DFT results

pyrochlore Sn₂Ta₂O₇ / PBE / volume 14 Å³ per atom; vs experiment: volume 13.04 Å³/atom (diffraction)
ordered MgS₀.₅Se₀.₅ [No. 115] / MS2 / volume 24 Å³ per atom